First-principles data

When rhombohedral CuSc$_{2}$O in R3m (+1.5% isotropic strain within the (0001) plane) is calculated with r2SCAN (remark: without LO-TO splitting), the highest optical phonon frequency at Γ is 344 cm^-1.
We ran HSE06 on CsPbInCl6 in P312 (remark: without LO-TO splitting) and found that its highest optical phonon frequency at Γ is 261 cm^-1.
When Hf5ZrO6 in P-6 (+3% shear strain between [1-100] and [0001]) is calculated with r2SCAN (remark: without LO-TO splitting), the highest optical phonon frequency at Γ is 555 cm^-1.
We ran r²SCAN+rVV10 on trigonal Zr$_{2}$SnPtS$_{8}$ in P3m1 (remark: without LO-TO splitting) and found that its highest optical phonon frequency at Γ is 365 cm^-1.
When rhombohedral CdIn$_{2}$SnO$_{6}$ in R3 (+3% strain applied along the [1-100] axis) is calculated with r2SCAN (remark: without LO-TO splitting), the highest optical phonon frequency at Γ is 615 cm^-1.
When orthorhombic TiNbMo$_{6}$ in Amm2 is calculated with PET-OMAD-S (machine-learned potential) (remark: without LO-TO splitting), the highest optical phonon frequency at Γ is 283 cm^-1.
When monoclinic In$_{3}$GaSe$_{3}$S in Cm is calculated with r²SCAN+D3(BJ) (remark: without LO-TO splitting), the highest optical phonon frequency at Γ is 287 cm^-1.
When tetragonal Rb$_{2}$LiTcO$_{4}$ in I-4 is calculated with r²SCAN+D3(BJ) (remark: without LO-TO splitting), the highest optical phonon frequency at Γ is 815 cm^-1.
When TiNbSi in P4/nmm is calculated with HSE06 (remark: without LO-TO splitting), the highest optical phonon frequency at Γ is 397 cm^-1.
We ran PBEsol on orthorhombic Ba$_{3}$GeO in Imma (remark: without LO-TO splitting) and found that its highest optical phonon frequency at Γ is 305 cm^-1.
When tetragonal SrMg$_{2}$Sn$_{2}$ in I4/mmm is calculated with MACE-MPA-0 (machine-learned potential) (remark: without LO-TO splitting), the highest optical phonon frequency at Γ is 222 cm^-1.
When Cd2SeTe in R3m is calculated with PBEsol (remark: without LO-TO splitting), the highest optical phonon frequency at Γ is 187 cm^-1.
We ran PBEsol on Ca3GaO in Pm-3m (remark: without LO-TO splitting) and found that its highest optical phonon frequency at Γ is 297 cm^-1.
When rhombohedral CdMn$_{2}$TiO$_{6}$ in R3 is calculated with PBEsol (remark: without LO-TO splitting), the highest optical phonon frequency at Γ is 616 cm^-1.
When orthorhombic WMoRhPt in Pmmm is calculated with r2SCAN (remark: without LO-TO splitting), the highest optical phonon frequency at Γ is 213 cm^-1.
We ran r2SCAN on monoclinic Sc$_{2}$InAlN$_{4}$ in C2/m (uniaxial ε_[100] = -2.4%, ε$_{⊥}$ = 0) (remark: without LO-TO splitting) and found that its highest optical phonon frequency at Γ is 685 cm^-1.
When cubic aluminium orthovanadate (AlVO$_{4}$) in Fd-3m is calculated with HSE06 (remark: without LO-TO splitting), the highest optical phonon frequency at Γ is 1013 cm^-1.
We ran r2SCAN on monoclinic AsSO$_{3}$F in P2$_{1}$/m (remark: without LO-TO splitting) and found that its highest optical phonon frequency at Γ is 1009 cm^-1.
We ran PBEsol on tetragonal PdNi$_{2}$Tl in P4/mmm (remark: without LO-TO splitting) and found that its highest optical phonon frequency at Γ is 226 cm^-1.
We ran rVV10 on PtSe6Br2 in P-1 (remark: without LO-TO splitting) and found that its highest optical phonon frequency at Γ is 248 cm^-1.
When fct iron platinum (pressurized to 6 GPa) is calculated with MACE-MPA-0 (machine-learned potential) (remark: without LO-TO splitting), the highest optical phonon frequency at Γ is 213 cm^-1.
We ran PET-OMat-S (machine-learned potential) on Pt5CdP in P4/mmm (remark: without LO-TO splitting) and found that its highest optical phonon frequency at Γ is 306 cm^-1.
When Ta2W2Al in I4/mmm (on the lattice of Ta2W2Cu) is calculated with PBEsol (remark: without LO-TO splitting), the highest optical phonon frequency at Γ is 337 cm^-1.
We ran HSE06 on Cd2SiO4 in I4/mmm (on the lattice of Sr2SiO4) (remark: without LO-TO splitting) and found that its highest optical phonon frequency at Γ is 599 cm^-1.
We ran PBEsol on Ta3Nb5Pt2 in Amm2 (+3.6% shear strain between [010] and [100]) (remark: without LO-TO splitting) and found that its highest optical phonon frequency at Γ is 236 cm^-1.
When orthorhombic Au$_{2}$HgSiSe$_{2}$Te$_{2}$ in Fmm2 is calculated with r2SCAN (remark: without LO-TO splitting), the highest optical phonon frequency at Γ is 368 cm^-1.
When hexagonal TaAl$_{2}$ in P6/mmm is calculated with r2SCAN (remark: without LO-TO splitting), the highest optical phonon frequency at Γ is 385 cm^-1.
We ran HSE06 on rock-salt scandium monosulphide (-1.5% strain applied along the [001] axis) (remark: without LO-TO splitting) and found that its highest optical phonon frequency at Γ is 361 cm^-1.
When γ-trigermanium tetranitride in Fd-3m (+2% strain applied along the [001] axis) is calculated with r2SCAN (remark: without LO-TO splitting), the highest optical phonon frequency at Γ is 842 cm^-1. As measured, unstrained Ge3N4 (Fd-3m) has a highest zone-centre phonon of 856 cm⁻¹ (powder, Raman spectroscopy).
When orthorhombic CoPt$_{2}$ in Immm is calculated with MACE-MPA-0 (machine-learned potential) (remark: without LO-TO splitting), the highest optical phonon frequency at Γ is 186 cm^-1.
We ran r2SCAN on tetragonal lanthanum fluoroselenide (remark: without LO-TO splitting) and found that its highest optical phonon frequency at Γ is 299 cm^-1.
We ran PET-OMat-S (machine-learned potential) on kagome iron monogermanide (uniaxial ε_[1-100] = -3.6%, ε$_{⊥}$ = 0) (remark: without LO-TO splitting) and found that its highest optical phonon frequency at Γ is 349 cm^-1. In experiments on unstrained FeGe (cubic B20, P213), the highest zone-centre phonon is 290 cm⁻¹ (single crystal, far-infrared reflectivity).